First-principles data

Q: What does r2SCAN give for TaNbVC2 in R3m (+2.25% uniaxial strain along [0001])?
A: The a-axis lattice constant is 3.075 Å, the unit-cell edge length c is 22.15 Å, the mass density is 9.581 g/cm^3, the average nearest-neighbor distance ⟨dNN⟩ is 2.150 Å, the shortest Ta–neighbor distance in the first coordination shell is 2.150 Å and the maximum distance from Ta to its first-shell neighbors is 2.150 Å.

Task: estimate the optB88-vdW result for Bi2FeAlO6 in P4/mmm (at 1.5 GPa) (remark: doubtful).
Answer: largest on-site spin moment 1.373 μ_B

Task: estimate the WC result for ordered Sc0.5Al0.5N in P3m1 (remark: doubtful).
Answer: reciprocal of the direction-averaged inverse hole effective mass 4.712 m₀

Task: estimate the MS2 result for Cr3SnO8 in Pmmm.
Answer: net magnetic moment μ 0.5 μB/atom

Q: What does PET-OMat-S (machine-learned potential) give for rock-salt GaAs in Fm-3m?
A: The formation enthalpy is 0.0 eV per atom.
Experimentally, GaAs (F-43m) has a formation enthalpy of -71 kJ/mol (298 K).

Task: estimate the LDA result for ordered Sn0.5Ge0.5O2 in Cmmm (+1% biaxial strain in the (001) plane).
Answer: calculated band gap Eg 1.1 eV

Q: What does rev-vdW-DF2 give for ordered TiSSe0.5Te0.5 in P3m1?
A: The mass density is 4.649 g/cm^3, the average nearest-neighbor distance ⟨dNN⟩ is 2.515 Å, the a-axis lattice constant is 3.450 Å, the unit-cell edge length c is 12.70 Å and the Ti-site bond length averaged over the 6 nearest neighbours is 2.565 Å.

Q: What does PBEsol give for Fe2Ni in C2/m?
A: The atomic volume is 11 Å³/atom.

Task: estimate the PBEsol result for Hf2VTiN4 in Cmmm (on the lattice of Hf2ZrTiN4).
Answer: average nearest-neighbor distance ⟨dNN⟩ 2.219 Å and V-site bond length averaged over the 6 nearest neighbours 2.237 Å

Q: What does PBEsol give for AgInCuSn in Pm (+2.4% biaxial strain in the (001) plane) (remark: doubtful)?
A: The mean biaxial stress (tension positive) is 1.989 GPa.

Q: What does r2SCAN give for PbSrTi2O6 in P4/mmm (on the lattice of PbCaTi2O6) (remark: doubtful)?
A: The electron effective mass m* is 0.65 m₀.

Q: What does r2SCAN give for cubic GeTiO3?
A: The formation enthalpy is -2.1 eV per atom.

Q: What does LDA give for TlGaBi2 in P4/mmm (+1% biaxial strain in the (001) plane) (remark: doubtful)?
A: The near-Fermi-level density of states (DOS, window half-width ≈ 0.2 eV) is 0.425 states/eV per atom and the average vF is 6.569 10⁵ m/s.

Task: estimate the PBE+D3(BJ) result for rock-salt InTe (at 4 GPa).
Answer: near-Fermi-level density of states (DOS, window half-width ≈ 0.2 eV) 0.418 states/eV per atom

Task: estimate the PBE result for NbWSSe3 in P3m1 (+1% biaxial strain in the (0001) plane).
Answer: near-Fermi-level density of states (DOS, window half-width ≈ 0.2 eV) 0.495 states/eV per atom

Q: What does PBE give for ordered ZnSe0.75S0.25 in Pm-3m?
A: The atomic volume is 19 Å³/atom.

Q: What does PBEsol give for BaSb2O6 in P-31m?
A: The atomic volume is 16 Å³/atom.
Experiment gives it a volume of 15.59 Å³/atom (294 K, diffraction).

Task: estimate the HSE06 result for LiBiSCl2 in Cmcm.
Answer: calculated Eg^dir 3.234 eV

Q: What does PBEsol give for Na2MgC2O6 in R-3 (at 7.5 GPa)?
A: The calculated Eg^dir is 4.707 eV.

Task: estimate the PBE+D4 result for rock-salt CdSe (started as rocksalt).
Answer: polycrystalline shear modulus in the Voigt-Reuss-Hill approximation 32.22 GPa, E_VRH 83.28 GPa and energy relative to wurtzite 54.01 meV atom⁻¹
As measured, CdSe (P63mc) has a shear modulus of 15 GPa (polycrystal, 298 K) and a Young's modulus of 50 GPa.

Task: estimate the PET-OMAD-S (machine-learned potential) result for ordered Sn0.25Ge0.75S in Cm.
Answer: lowest zone-centre optic mode frequency (negative when imaginary) 66.23 1/cm

Q: What does LDA give for NiAs-type SnCu in P6_3/mmc (-4.5% uniaxial strain along [0001])?
A: The lowest zone-centre optic mode frequency (negative when imaginary) is 132.7 1/cm.

Task: estimate the PBE+U result for KBiV2O7 in Pmc21.
Answer: a-axis lattice constant 10.96 Å, unit-cell edge length b 5.177 Å and unit-cell edge length c 5.256 Å

Q: What does PBE give for CdMnTi2O6 in R-3 (R-3 order with 100% unlike pairs)?
A: The largest on-site spin moment is 4.008 μ_B and the energy difference ΔE with respect to the R3 ordered configuration is 4.066 meV atom⁻¹.